First-principles data

PBEsol predicts that monteponite (CdO) (remark: without LO-TO splitting) has a highest Γ-point phonon frequency of 256 cm⁻¹. When it is measured, the highest zone-centre phonon is 262 cm⁻¹ (rocksalt, infrared measurements).